Calculated properties

Formula, Space group, Method, Formation enthalpy [eV/atom], experimental value
Sc₂Ru₅SnB₂, P4/mbm, DFT-r2SCAN, -0.57, -
NbW2Cr, F-43m, DFT-r2SCAN, 0.08, -
Rh₂InAl, P4/mmm, DFT-r2SCAN, -0.82, -
Y₃PtO, Cmcm, DFT-r2SCAN, -1.83, -
LaMgPt₂Ge₂, P3̄m1, DFT-r2SCAN, -0.95, -
CuBe2GaS4, I-42m, DFT-r2SCAN, -0.94, -
CaAmO(BO₃), Pnma, DFT-r2SCAN, -3.13, -
Ga₂(HPO₃)₃·4H₂O, P2₁, DFT-r2SCAN, -1.52, -
EuBrCl₂, Pm, r2SCAN+rVV10, -2.19, -
niobium arsenide (NbAs), Pnma, DFT-r2SCAN, -0.72, -
TlAg₂GaSe₄, I4̄, r2SCAN+rVV10, -0.36, -
CrNi₆Al, P4/mmm, DFT-r2SCAN, -0.20, -
lithium tantalate (LiTaO₃), Cmcm, DFT-r2SCAN, -2.90, "LiTaO3 (rhombohedral, R3c): formation enthalpy -1416 kJ/mol, or -2.935 eV/atom (powder, 298 K, oxide melt solution calorimetry with thermochemical cycle)"
CsYHgSe₃, Cmcm, r2SCAN+rVV10, -1.47, -
Y₃InS₆, Cmc2₁, DFT-r2SCAN, -1.99, -
SrAl3Ge3, R-3, DFT-r2SCAN, -0.27, -
RbTlY₂S₄, P6̄m2, r2SCAN+rVV10, -1.96, -
ScCo₆Si₆, P6/mmm, DFT-r2SCAN, -0.47, -
Y8C3OSe4, R-3m, DFT-r2SCAN, -1.71, -
RbAlF4, I4/mcm, DFT-r2SCAN, -3.65, -
ScTi5Ga3, P63/mcm, DFT-r2SCAN, -0.43, -
Ru(CO)₆(BF₄)₂, I4/m, r2SCAN+rVV10, -1.76, -
ZrCo₄Ni, F4̄3m, DFT-r2SCAN, -0.11, -
Y2ZnGa3, P3m1, DFT-r2SCAN, -0.69, -
Pt₈Cu₂Au, C2/m, DFT-r2SCAN, -0.05, -
Np2VCl8, C2/m, r2SCAN+U+rVV10, -2.17, -
Y₆AuSe₂S₃, C2/m, DFT-r2SCAN, -1.97, -
Zr3TiAs2P2, P3m1, DFT-r2SCAN, -1.42, -
CaPtBi, Pnma, DFT-r2SCAN, -0.87, -
NaCeIn₂Br₆, R3, r2SCAN+U, -1.54, -
SrCu₃O₄, P4/mmm, DFT-r2SCAN, -1.32, -
Ce2Co4GeP3, P-4m2, DFT-r2SCAN, -0.89, -